[GGA-PBEsol] BNi (space group I4₁/amd, no. 141): average volume per atom = 8 Å³/atom; vs lab value: BNi (Cmcm): volume = 8.02 Å³/atom (diffraction)
[PET-OMat-S (machine-learned potential)] CoNi4Cu5 (space group C2/m): average volume per atom = 11 Å³/atom
[r2SCAN meta-GGA] FePd₃ (space group R3̄m, no. 166): average volume per atom = 14 Å³/atom
[MACE-MPA-0 (machine-learned potential)] ScAgSe2 (space group P-3m1): average volume per atom = 22 Å³/atom
[GGA-PBEsol] Hf2ScPdCu2Zn3 (space group Amm2): average volume per atom = 16 Å³/atom
[HSE06 hybrid DFT] cubic ClNaO₃: average volume per atom = 15 Å³/atom; vs lab value: volume = 14.18 Å³/atom (diffraction)
[HSEsol] NaBa2O6I (space group Fm-3m): average volume per atom = 14 Å³/atom
[CHGNet 0.3.0 (machine-learned potential)] RbCaCl3 (space group I4/mcm): average volume per atom = 31 Å³/atom
[MACE-MPA-0+D3(BJ) (machine-learned potential)] Hg₃MgTe₅Zn (space group R3m, no. 160): average volume per atom = 33 Å³/atom
[GGA-PBEsol] IrO₄Ta (space group C2/m, no. 12): average volume per atom = 13 Å³/atom
[PET-OMat-S (machine-learned potential)] AlAs₃GaIn₂N (space group Aem2, no. 39): average volume per atom = 23 Å³/atom
[PET-MAD-S 1.6 (machine-learned potential)] Ag₃Pt (space group C2/m, no. 12): average volume per atom = 17 Å³/atom
[r2SCAN meta-GGA] Br₆CdInRb (space group P312, no. 149): average volume per atom = 37 Å³/atom
[r2SCAN meta-GGA] Au₅Cu₂ (space group C2/c, no. 15): average volume per atom = 16 Å³/atom
[r2SCAN meta-GGA] Ge₄PbSe₂Te₃ (space group Cm, no. 8): average volume per atom = 28 Å³/atom
[r2SCAN meta-GGA] In₂Ir₂La (space group I4/mmm, no. 139): average volume per atom = 22 Å³/atom